Simulation summary

* rhombohedral ZnMgSi₂O₆ in R3: GGA-PBEsol lattice parameter a 4.750 angstrom, c-axis lattice parameter 13.70 angstrom, ρ 4.501 g/cm³, mean distance to the closest neighbouring atom 1.817 angstrom, minimum first-shell distance around Mg 2.004 angstrom, maximum distance from Mg to its first-shell neighbors 2.176 angstrom
* LuMn4Al8 in I4/mmm: GGA-PBEsol lattice parameter a 8.671 angstrom, c-axis lattice parameter 4.876 angstrom, ρ 5.532 g/cm³, mean distance to the closest neighbouring atom 2.549 angstrom, minimum first-shell distance around Lu 2.949 angstrom, maximum distance from Lu to its first-shell neighbors 3.299 angstrom
* rhombohedral ordered In₀.₅Ga₁.₅O₃ in R3, +1.5% uniaxial strain parallel to [0001]: GGA-PBEsol lattice parameter a 5.113 angstrom, c-axis lattice parameter 13.88 angstrom, ρ 6.656 g/cm³, mean distance to the closest neighbouring atom 1.958 angstrom, minimum first-shell distance around In 2.086 angstrom, maximum distance from In to its first-shell neighbors 2.262 angstrom
* orthorhombic magnesium silicon nitride in Pna2₁, +2% uniaxial strain parallel to [100]: GGA-PBEsol lattice parameter a 5.382 angstrom, lattice parameter b 6.414 angstrom, c-axis lattice parameter 4.985 angstrom, ρ 3.103 g/cm³, mean distance to the closest neighbouring atom 1.829 angstrom, minimum first-shell distance around N 1.738 angstrom; vs experimental value: MgSiN2 (Pna21): a = 5.271, b = 6.469, c = 4.984 Å (10 K, time-of-flight neutron powder diffraction, on the paper's own axes); unstrained MgSiN2 (Pna21): density 3140 kg/m³ (ceramic, 300 K)
* monoclinic FeCdMgF₆ in C2/c: PBE+U lattice parameter a 5.335 angstrom, lattice parameter b 9.366 angstrom, c-axis lattice parameter 9.592 angstrom, β angle of the conventional unit cell 90.30 °
* orthorhombic NiPtCoFe in Pmmm: GGA-PBEsol lattice parameter a 3.583 angstrom, lattice parameter b 3.608 angstrom, c-axis lattice parameter 3.685 angstrom, ρ 12.85 g/cm³, mean distance to the closest neighbouring atom 2.543 angstrom, minimum first-shell distance around Pt 2.543 angstrom
* 6H-silicon carbide in P6₃mc, P63mc starting geometry (form 1): GGA-PBEsol lattice parameter a 3.084 angstrom, c-axis lattice parameter 15.13 angstrom, ρ 3.204 g/cm³, mean distance to the closest neighbouring atom 1.889 angstrom, minimum pair distance r_min around Si sites 1.888 angstrom; vs experimental value: a = 3.073, c = 15.118 Å (hexagonal), density 3210 kg/m³ (6H, 300 K)
* rhombohedral GeSiCSn in R3m, -2% uniaxial strain parallel to [0001]: GGA-PBEsol lattice parameter a 3.738 angstrom, c-axis lattice parameter 17.99 angstrom, ρ 5.296 g/cm³, mean distance to the closest neighbouring atom 2.085 angstrom, minimum first-shell distance around Si 1.876 angstrom, maximum distance from Si to its first-shell neighbors 1.876 angstrom